Cs2PbCl2At2 (No. 139), -2% [110] uniaxial strain by DFT (PBEsol) (remark: without LO-TO splitting) -> ω_max(Γ) 141 cm⁻¹
K3NaMoWO8 (No. 156), -0.5% [11-20] uniaxial strain by MACE-MPA-0 (machine-learned potential) (remark: doubtful: the cells may differ in a second way, such as a distortion that only some of them made, so their differences needn't come from the stated change; without LO-TO splitting) -> ω_max(Γ) 884 cm⁻¹
MnAl2 (P4/mmm) by DFT (PBEsol) (remark: without LO-TO splitting) -> ω_max(Γ) 401 cm⁻¹
K2TeSOF4 (No. 8), keeping the Rb2TeSOF4 lattice by r2SCAN meta-GGA (remark: without LO-TO splitting) -> ω_max(Γ) 806 cm⁻¹
ScRhNiIn (No. 216) by HSEsol (remark: without LO-TO splitting) -> ω_max(Γ) 243 cm⁻¹
zinc-blende BP (F-43m), -1% uniaxial strain along [110] by BLYP (remark: without LO-TO splitting) -> ω_max(Γ) 788 cm⁻¹; vs experimental value: unstrained BP (zinc blende, F-43m): highest zone-centre phonon = 794 cm⁻¹ (300 K, Raman scattering)
ZnScAlSSe3 (No. 1) by DFT (PBEsol) (remark: without LO-TO splitting) -> ω_max(Γ) 406 cm⁻¹
TiRu2NiAl2 (No. 65) by PET-OMat-S (machine-learned potential) (remark: without LO-TO splitting) -> ω_max(Γ) 348 cm⁻¹
K2PBr5 (No. 107) by DFT-LDA (remark: without LO-TO splitting) -> ω_max(Γ) 383 cm⁻¹
Cs2ZrSe3 (Cmcm) by MACE-MPA-0+D3(BJ) (machine-learned potential) (remark: without LO-TO splitting) -> ω_max(Γ) 285 cm⁻¹
Pd3Se2 (R32) by DFT (PBEsol) (remark: without LO-TO splitting) -> ω_max(Γ) 223 cm⁻¹
Nb4Se3S (No. 187), under 15 GPa by DFT (PBEsol) (remark: without LO-TO splitting) -> ω_max(Γ) 412 cm⁻¹
SrCdSn2O6 (No. 146) by DFT (PBEsol) (remark: without LO-TO splitting) -> ω_max(Γ) 712 cm⁻¹
Mg2SiSe4 (Fd-3m) by r2SCAN+D3(BJ) (remark: without LO-TO splitting) -> ω_max(Γ) 404 cm⁻¹
SnAuAgIn (No. 119) by DFT (PBEsol) (remark: without LO-TO splitting) -> ω_max(Γ) 144 cm⁻¹
Ba2CaMoO6 (C2/m) by HSE06 hybrid DFT (remark: without LO-TO splitting) -> ω_max(Γ) 820 cm⁻¹; vs experimental value: Ba2CaMoO6 (Fm-3m): highest zone-centre phonon = 802 cm⁻¹ (powder, Raman)